| compound | space group | case | method | remark | result | measured |
|---|---|---|---|---|---|---|
| CsW2N6 | Fd-3m | - | PBE | - | D_calc 6.257 g cm⁻³; mean NN distance 2.148 angstrom; lattice parameter a 10.75 angstrom; N-site bond length averaged over the 2 nearest neighbours 1.985 angstrom | - |
| Co5AuSn2 | Amm2 | - | PBEsol | - | density of states within about 0.2 eV of the Fermi energy 1.345 states/eV per atom; spin polarization ratio near the Fermi energy -58.74 %; maximum local spin moment 1.376 μB | - |
| ScCu2 | I4/mmm | at 5 GPa | PBE | - | volume 14.5 A^3/atom | - |
| ThGe2 | I4_1/amd | -1.5% biaxial strain in the (001) plane | r2SCAN | - | out-of-plane strain normal to (001) 1.860 % | - |
| ordered Hf0.75Zr0.25N | Cmmm | +0.75% biaxial strain in the (001) plane | PBEsol | - | volume 11.6 A^3/atom | - |
| SnGe13 | Cm | -2% biaxial strain in the (010) plane | PBE0 | - | calculated bandgap energy 0.77 eV | - |
| GaB2PAs2 | P3m1 | - | LDA | - | density of states within about 0.2 eV of the Fermi energy 0.111 states/eV per atom | - |
| Cs4BiNbI12 | R-3m | - | r2SCAN | - | volume 47.0 A^3/atom | - |
| α-CsCl | Pm-3m | +1.5% biaxial strain in the (110) plane | HSE06@PBE | - | calculated minimum direct energy gap 6.183 eV | unstrained CsCl (Pm-3m): band gap 8.3 eV |
| HfVO4 | I-4m2 | -1% biaxial strain in the (001) plane | PET-OMat-S (machine-learned potential) | - | strain energy 2.165 meV/atom; direction-averaged in-plane stress σ_ip (positive for tension) -2.949 GPa | - |
| ordered ZnS0.5Se0.5 | R3m | - | Stillinger-Weber (force field) | - | shear modulus (VRH average) 34.29 GPa; Young's modulus (Voigt–Reuss–Hill average) 90.49 GPa; ΔE (vs. Cm phase) 3.32 meV/atom | - |
| ordered Hg0.5Zn0.5S | P3m1 | - | PBE | - | m_e* 0.06 mₑ | - |
| Li2LaCd | Fm-3m | - | PBE | - | volume 23.4 A^3/atom | - |
| ordered W0.25Mo0.75Te2 | Pm | - | PET-OMat-S (machine-learned potential) | doubtful: it includes the strain energy of another functional's geometry | ΔH_f -0.19 eV per atom | - |
| ordered CsPbBr1.5Cl1.5 | R-3m | +2% biaxial strain in the (0001) plane, other dimensions held | PBEsol | - | calculated bandgap energy 1.67 eV | unstrained CsPbBr1.5Cl1.5 (alloy, Pnma): band gap 2.72 eV |
| wurtzite GaP | - | +1% uniaxial strain along [1-100] | PBEsol | - | m_e* 0.17 mₑ | GaP (F-43m): electron mass 0.25 m_e (n-type, cyclotron mass, B along [100], pulsed-field cyclotron resonance) |
| ordered Hf0.5Zr0.5O2 | I4_1/a | +2% biaxial strain in the (001) plane | PBE | doubtful | directionally averaged hole effective mass (harmonic mean) 1.466 mₑ | - |
| cubic K2SiF6 | Fm-3m | -1.6% uniaxial strain along [001] | BLYP | - | calculated minimum direct energy gap 7.294 eV | unstrained K2SiF6 (Fm-3m): optical gap 9.6 eV (powder, 7.3 K, exciton peak in synchrotron VUV luminescence excitation spectrum) |
| rutile HfO2 | - | - | CHGNet 0.3.0 (machine-learned potential) | - | elastic stiffness constant C44 81.27 GPa; Poisson's ratio from the Hill-averaged bulk and shear moduli 0.327 | HfO2 (phase not stated): Poisson's ratio 0.25 (bulk value) |
| SnSi2 | Fm-3m | at 3 GPa | GFN1-xTB (tight binding) | - | ΔH relative to Imma 744.1 meV/atom | - |
| ScYTa2O8 | C2 | - | SevenNet-l3i5+D3(BJ) (machine-learned potential) | - | compression modulus 159 GPa | - |
| wurtzite GaN | - | -1% biaxial strain in the (0001) plane | Stillinger-Weber (force field) | - | strain energy 2.964 meV/atom; direction-averaged in-plane stress σ_ip (positive for tension) -4.169 GPa | - |
| GaBO2S | Ima2 | +1.2% shear strain between [010] and [001] | PBEsol | doubtful | directionally averaged hole effective mass (harmonic mean) 3.051 mₑ | - |
| HfSnO4 | P-3m1 | +1% biaxial strain in the (0001) plane | PBE+D3(BJ) | - | volume 14.0 A^3/atom | - |